| Compound | Symmetry | Case | measured | Theory | Remark | Result |
|---|---|---|---|---|---|---|
| SrMg2N2 | P-3m1, no. 164 | N_i center | - | r2SCAN with HSE06 band edges | - | acceptor ionization energy (1-/0) 1.82 eV; acceptor level (1-/0) below Ec 1.09 eV |
| Hg2GeSiAs4 | I-4, no. 82 | (110)-oriented surface, As termination above HgSi and, on the other side, As termination above HgGe | - | r2SCAN+rVV10 | - | average surface energy 0.65 J/m2; average isotropic surface stress (positive = tensile) 0.8 N/m |
| BaFe2(P2O7)2 | P-1, no. 2 | (001)-oriented surface, O termination above PO, from the bulk band edges | - | r2SCAN+U | - | ionization potential (IP) 9.97 eV |
| hexagonal chromium disilicide | - | P_Si center, at the chemical potential limit most favorable to the defect | - | r2SCAN with HSE06 band edges | further charges may be stable | formation energy E_f of the defect with charge +1 for a Fermi level at the top of the valence band 0.41 eV; formation energy E_f of the defect with charge 0 for a Fermi level at the top of the valence band 1.79 eV |
| Cu2HgSnTe4 | I-42m | Cu vacancy | - | DFT-HSE06 | - | acceptor ionization energy (1-/0) 0.03 eV; acceptor level (1-/0) below Ec 0.36 eV |
| germanium monosulfide | P4/nmm, no. 129 | (101)-oriented surface, Ge termination above S, from the bulk band edges | GeS (Pnma): electron affinity = 4.11 eV (photoemission ionisation energy minus band gap) | r2SCAN+rVV10 | - | electron affinity χ 3.66 eV |
| Cu3AsSSe3 | I-42m, no. 121 | random substitutional alloy | - | DFT-r2SCAN | - | avg. NN spacing (Cu–S) 2.27 Å; avg. NN spacing (Cu–Se) 2.39 Å; avg. NN spacing (As–S) 2.33 Å; avg. NN spacing (As–Se) 2.44 Å |
| Lu3B5O12 | Pmna, no. 53 | O_i center | - | DD-RSH-CAM | - | double donor level (1+/2+) above Ev 1.95 eV; double donor level (1+/2+) below Ec 7.04 eV; donor level (0/1+) above Ev 2.10 eV; donor ionization energy (0/1+) 6.89 eV; acceptor ionization energy (1-/0) 4.78 eV; acceptor level (1-/0) below Ec 4.21 eV |
| V0.5In1.5O3 | R-3c | random alloy | - | r2SCAN+U | - | mean magnitude of ms(V) inside atomic spheres 1.52 μB |
| SrBe3O4 | P-62c, no. 190 | v_O center, 2d position, fractional coordinates 2/3, 1/3, 0.25 | - | r2SCAN with HSE06 band edges | further charges may be stable | photoluminescence linewidth at 300 K for recombination of a valence-band hole with the defect in charge state +1 0.85 eV |
| Mg3CdTe4 | P-43m, no. 215 | (100)-oriented surface, Mg (out of MgCd) termination above 2 Te and, on the other side, Cd (out of MgCd) termination above 2 Te | - | r2SCAN+rVV10 | - | average surface energy 0.55 J/m2; occupied surface-state energy referenced to the valence band top 0.75 eV; average isotropic surface stress (positive = tensile) -0.3 N/m |
| CsPrS2 | R-3m | Pr on Cs's site | - | DFT-HSE06 | further charges may be stable; 4f levels left out | double donor level (1+/2+) above Ev 2.68 eV; double donor level (1+/2+) below Ec 0.33 eV |
| CaAu2O4 | I41/a, no. 88 | Cl_O center, at the chemical potentials of the host's decomposition phases | - | r2SCAN with HSE06 band edges | - | formation energy E_f of the defect with charge +1 for a Fermi level at the top of the valence band 0.47 eV; formation energy E_f of the defect with charge 0 for a Fermi level at the top of the valence band 2.97 eV; formation energy E_f of the defect with charge -1 for a Fermi level at the top of the valence band 5.86 eV |
| cubic scandium fluoride | - | (110)-oriented surface, half a layer of F termination above ScF, from the bulk band edges | - | DFT-r2SCAN | - | ionization potential (IP) 11.92 eV |
| tungsten disulfide | P-6m2, no. 187 | (0001)-oriented surface, S termination above W, from the bulk band edges | WS2 (R3m): electron affinity = 3.62 eV (film, 1 layer, inverse photoemission with UPS) | r2SCAN+rVV10 | - | electron affinity χ 4.04 eV |
| ScxY1−xAlO3 (x = 0.5) | Pnma, no. 62 | random substitutional alloy | - | DFT-HSE06 | - | bandgap calculated with spin–orbit coupling (SOC) 6.58 eV |